KC6HO4Cl2·2H2O (P21/c): theory against experiment

Volume. Calculations give 11.4 Å³/atom with r²SCAN+rVV10. Measurements give 11.90 Å³/atom (100 K, diffraction) and 12.23 Å³/atom (293 K, diffraction).